Si4CGe3 (space group R3m), Co_Si (next to 1 C), 1/16 substitution | DFT (r2SCAN) | unit-cell edge length a 3.741 Å | unit-cell parameter c 36.61 Å | ⟨d_NN⟩ at the dopant site 1.780 Å | lattice volume change on a per-atom basis -1.066 %
ilmenite-type lithium metaniobate, N_O, 1/24 substitution | DFT (PBEsol) | unit-cell edge length a 5.201 Å | unit-cell parameter c 14.21 Å | mean dopant-site bond length (CN = 4) 2.140 Å | lattice volume change on a per-atom basis 0.365 %
PbS (lead monosulfide) (space group I4/mmm), Cl_S, biaxial ε_∥ = -0.5% on (001), doping level 1/16 | DFT (PBE) | unit-cell edge length a 4.228 Å | unit-cell parameter c 6.040 Å | mean dopant-site bond length (CN = 6) 3.121 Å | lattice volume change on a per-atom basis 0.397 %
SrHfO3 (strontium hafnium oxide) (space group Pnma) | DFT (r2SCAN) | unit-cell edge length a 5.798 Å | lattice parameter b 8.162 Å | unit-cell parameter c 5.767 Å; vs experiment: a = 4.069 Å (perovskite, pseudocubic one-formula cell, on the paper's own axes)
KBiO3 (potassium bismuthate) (space group R-3c) | DFT (PBE) | unit-cell edge length a 6.048 Å | unit-cell parameter c 14.55 Å | crystallographic density D_x 6.401 g/cc | average distance from each atom to its closest neighbor 2.260 Å | closest atom–atom distance 2.150 Å
1T-platinum(IV) selenide (space group P-3m1), Sb_Se, 1/18 substitution | PBE+D3(BJ) | unit-cell edge length a 3.785 Å | unit-cell parameter c 4.852 Å | mean dopant-site bond length (CN = 3) 2.647 Å | lattice volume change on a per-atom basis 1.267 %
Fe3Co (space group R-3m), Ni_Co, 20% Ni doping | DFT (PBEsol) | unit-cell edge length a 7.911 Å | unit-cell parameter c 2.429 Å | mean dopant-site bond length (CN = 8) 2.439 Å | lattice volume change on a per-atom basis -0.028 %
NbWSSe3 (space group P3m1), As_S, 1/4 substitution | PBE+D3(BJ) | unit-cell edge length a 3.327 Å | unit-cell parameter c 12.41 Å | mean dopant-site bond length (CN = 3) 2.553 Å | lattice volume change on a per-atom basis 0.004 %
ordered Mg2Si0.5Ge0.5 (space group P4/mmm), Bi_Mg, 1/16 substitution | DFT (PBE) | unit-cell edge length a 4.558 Å | unit-cell parameter c 6.458 Å | mean dopant-site bond length (CN = 4) 2.896 Å | lattice volume change on a per-atom basis 3.052 %
Ti5Ge3 (space group P63/mcm), V substituting for Ti (8-fold site), 10% V | DFT (PBEsol) | unit-cell edge length a 7.473 Å | unit-cell parameter c 5.109 Å | mean dopant-site bond length (CN = 8) 2.597 Å | lattice volume change on a per-atom basis -1.525 %
α-titanium nitride bromide (space group Pmmn) | PBE+D3(BJ) | unit-cell edge length a 3.347 Å | lattice parameter b 3.925 Å | unit-cell parameter c 8.265 Å; vs experiment: a = 3.927, b = 3.349, c = 8.332 Å (on the paper's own axes)
HfSi (hafnium monosilicide) (space group P63/mmc) | DFT (PBE) | unit-cell edge length a 3.739 Å | unit-cell parameter c 6.645 Å | crystallographic density D_x 8.530 g/cc | average distance from each atom to its closest neighbor 2.724 Å | closest atom–atom distance 2.724 Å; vs experiment: HfSi (FeB type, Pnma): density = 10.27 g/cm³
Ga3PAs2 (space group P3m1), N substituting for P (site 1 of 2), 1 in 6 | DFT (PBEsol) | unit-cell edge length a 3.914 Å | unit-cell parameter c 19.20 Å | mean dopant-site bond length (CN = 4) 2.060 Å | lattice volume change on a per-atom basis -2.542 %
CsCl-type LiPd (space group Pm-3m), Ag_Pd, 1/16 substitution | DFT (PBEsol) | unit-cell edge length a 2.947 Å | mean dopant-site bond length (CN = 8) 2.596 Å | lattice volume change on a per-atom basis 0.824 %
SnGeSi2O8 (space group Pm) | DFT (r2SCAN) | unit-cell edge length a 4.355 Å | lattice parameter b 2.863 Å | unit-cell parameter c 8.863 Å
WMo3Se2Te6 (space group P-6m2), Br_Se, 1/6 substitution | rev-vdW-DF2 | unit-cell edge length a 3.480 Å | unit-cell parameter c 27.62 Å | mean dopant-site bond length (CN = 3) 2.678 Å | lattice volume change on a per-atom basis 0.189 %
hexagonal zinc metatitanate | DFT (PBEsol) | unit-cell edge length a 5.068 Å | unit-cell parameter c 13.82 Å | crystallographic density D_x 5.225 g/cc | average distance from each atom to its closest neighbor 1.904 Å | closest atom–atom distance 1.876 Å; vs experiment: a = 5.078, c = 13.924 Å (single crystal, single-crystal X-ray diffraction), density = 5.16 g/cm³
PtPdSi (space group P-62m) | DFT (PBEsol) | unit-cell edge length a 6.415 Å | unit-cell parameter c 3.583 Å | crystallographic density D_x 12.86 g/cc | average distance from each atom to its closest neighbor 2.438 Å | mean Si–neighbor distance (9 nearest neighbors) 2.545 Å
WMoSe4 (space group Pmma), S substituting for Se (next to 2 Mo and 1 W), 1 in 16 | PBE+D3(BJ) | unit-cell edge length a 12.73 Å | lattice parameter b 3.272 Å | unit-cell parameter c 5.667 Å | mean dopant-site bond length (CN = 3) 2.405 Å | lattice volume change on a per-atom basis -0.713 %
ordered Hf0.75Zr0.25N (space group Pm-3m), O_N (next to 6 Hf), 1/16 substitution | DFT (PBEsol) | unit-cell edge length a 4.514 Å | mean dopant-site bond length (CN = 6) 2.345 Å | lattice volume change on a per-atom basis 0.158 %
WO3 (tungstia) (space group Pm-3m), N_O, 1/24 substitution | DFT (r2SCAN) | unit-cell edge length a 3.815 Å | mean dopant-site bond length (CN = 2) 1.928 Å | lattice volume change on a per-atom basis 0.602 %
CoCuSi2 (space group Pmc21), Pd_Co, 1/8 substitution | DFT (PBEsol) | unit-cell edge length a 3.389 Å | lattice parameter b 5.640 Å | unit-cell parameter c 5.179 Å | mean dopant-site bond length (CN = 6) 2.431 Å | lattice volume change on a per-atom basis 1.831 %
ZrSiC2 (space group P3m1), As_C (site 6 of 6), 1/18 substitution | DFT (PBEsol) | unit-cell edge length a 3.340 Å | unit-cell parameter c 16.83 Å | mean dopant-site bond length (CN = 3) 2.421 Å | lattice volume change on a per-atom basis 3.051 %
Ge5Si3 (space group P3m1), Sb substituting for Si (site 3 of 3), 16.7% Sb | DFT (r2SCAN) | unit-cell edge length a 3.967 Å | unit-cell parameter c 13.36 Å | mean dopant-site bond length (CN = 4) 2.684 Å | lattice volume change on a per-atom basis 5.279 %